Simulation summary

With HSE06, we obtain for BaLaFeO4 in I4mm a largest on-site spin moment of 4.095 μB.
With HSE06, we obtain for Zn₅Cu₄ in I4/mmm, no. 139 an enthalpy of formation of -0.1 eV atom⁻¹.
In the lab, GaN (wurtzite, P63mc) at ambient pressure shows a thermal conductivity of 2 W/(cm K). Calculations on zinc-blende GaN (pressurized to 12 GPa) with r2SCAN yield a mean κ_lat (T = 300 K) of 283.5 W/mK and an average lattice thermal conductivity of the isotopically pure crystal at 300 K of 381.0 W/mK.
Calculations on Ba₂Al₂O₅ in I4̄2m, no. 121 with r2SCAN+D3(BJ) yield a hole conductivity effective mass (directional harmonic mean) of 2.638 m_0 and a highest phonon frequency at q = 0 for the cell used in the calculation of 859.3 cm⁻¹.
With LDA, we obtain for In₂B₅N₆P in R3m, no. 160 an enthalpy of formation of -0.4 eV atom⁻¹.
Calculations on Cu₂Zn₃ in R3̄m, no. 166 (at the lattice parameters of Pd₂Zn₃) with r2SCAN yield a theoretical band gap of 0.0 eV.
Calculations on BaZrSe2 in P63/mmc with MS1 yield an enthalpy of formation of -1.5 eV atom⁻¹.
Calculations on Ca₂RuGaN in P4/mmm, no. 123 with r2SCAN yield a cell volume per atom of 19 Å³ per atom.
Calculations on Hf2PdCu3 in P4mm with r2SCAN+D3(BJ)+SOC yield a cell volume per atom of 15 Å³ per atom.
Calculations on CaZn₂Ge₂ in C2/m, no. 12 with HSE06 yield a theoretical band gap of 0.0 eV.
Calculations on CaHfSi₂O₇ in C2, no. 5 with SevenNet-0+D3(BJ) (machine-learned potential) yield an enthalpy of formation of -3.2 eV atom⁻¹.
Calculations on InGaV₂O₈ in C2/m, no. 12 with PET-OMAD-S (machine-learned potential) yield a bulk elastic modulus of 89 GPa.
Calculations on ScCuOS in R3̄m, no. 166 with MACE-MPA-0 (machine-learned potential) yield a wavenumber of the lowest-lying optical phonon at the Brillouin zone centre (negative if imaginary) of 95.99 cm⁻¹.
Calculations on PtAu₂In in I4̄m2, no. 119 with HSE06 yield an enthalpy of formation of -0.3 eV atom⁻¹.
With PBEsol, we obtain for LaPtZn in P6₃/mmc, no. 194 an isotropically averaged Drude plasma energy of 4.987 eV, a bare in-plane plasma frequency ω_p,ab of 5.149 eV, an unscreened plasma frequency along c of 4.647 eV, an orientationally averaged ρλ figure of merit of 11.85 10⁻¹⁶ Ω m², a product of resistivity and electron mean free path in the ab plane of 11.22 10⁻¹⁶ Ω m² and a c-axis resistivity scaling figure of merit (ρ_0λ) of 13.32 10⁻¹⁶ Ω m².
With HSE06, we obtain for Ga₂S₂Te in I4₁md, no. 109 a theoretical E_g (direct) of 3.164 eV.
With PET-OMAD-S (machine-learned potential), we obtain for Mo₃Ag in Cmmm, no. 65 a bulk elastic modulus of 213 GPa.
With OFR2, we obtain for Ni₄AuAl₃ in P4/mmm, no. 123 a density of states within about 0.2 eV of the Fermi energy of 0.472 states/eV per atom.
With r2SCAN, we obtain for GaAl2N3 in Immm (at 2 GPa) a cell volume per atom of 9 Å³ per atom.
With MACE-MPA-0 (machine-learned potential), we obtain for Cu₅Au in P2/m, no. 10 a cell volume per atom of 13 Å³ per atom.
Calculations on LiCd₂InTe₃Se in Cm, no. 8 with HSE06 yield a density of 5.165 g/cm3, a mean NN distance of 2.680 angstrom, a unit-cell parameter a of 9.099 angstrom, a lattice constant b of 9.039 angstrom, a c of 7.745 angstrom and a ∠(a, c) of the conventional cell of 125.3 deg.
Calculations on Li₆SbAs in P3̄m1, no. 164 (periodic 2/2 multilayer) with PBEsol yield a density of 2.823 g/cm3, a mean NN distance of 2.598 angstrom, a unit-cell parameter a of 4.499 angstrom, a c of 15.99 angstrom, an avg. distance from Sb to its 11 NNs of 2.811 angstrom and an avg. distance from As to its 11 NNs of 2.758 angstrom.
Calculations on Hg5Se2Te3 in R3m (+1.5% uniaxial strain along [1-100], other dimensions held) with PBEsol yield a wavenumber of the lowest-lying optical phonon at the Brillouin zone centre (negative if imaginary) of 16.43 cm⁻¹.
With PBEsol, we obtain for Cs2Ga2BrCl5 in P1 (+1% biaxial strain in the (001) plane) a theoretical band gap of 3.5 eV.
With HLE16, we obtain for AgCd₂InS₄ in I4̄2m, no. 121 a theoretical E_g (direct) of 2.157 eV.
When AgGaSe2 (I-42d) is measured, the volume is 24.42 Å³/atom (diffraction). Calculations on AgGaSe2 in C2 with SevenNet-0 (machine-learned potential) yield a cell volume per atom of 26 Å³ per atom.
Calculations on Na₂Ga₂O₂SSe in Pm, no. 6 with PBEsol yield a static dielectric constant κ of 7.
With HSE06, we obtain for Yb₄Sb₂O in I4/mmm, no. 139 an enthalpy of formation of -1.7 eV atom⁻¹.
Calculations on Ga₄P₂AsSb in P4̄2m, no. 111 with HSE06 yield a theoretical E_g (direct) of 1.036 eV.
With rVV10, we obtain for CaMnBr₄Cl₂ in C2, no. 5 an enthalpy of formation of -1.5 eV atom⁻¹.
With PET-OMat-S (machine-learned potential), we obtain for Sc2SbTe in R3m a wavenumber of the lowest-lying optical phonon at the Brillouin zone centre (negative if imaginary) of 101.1 cm⁻¹.
With HSE06, we obtain for IrPtNiAl₃ in P4mm, no. 99 (remark: doubtful: it includes the strain energy of another functional's geometry) an enthalpy of formation of -1.0 eV atom⁻¹.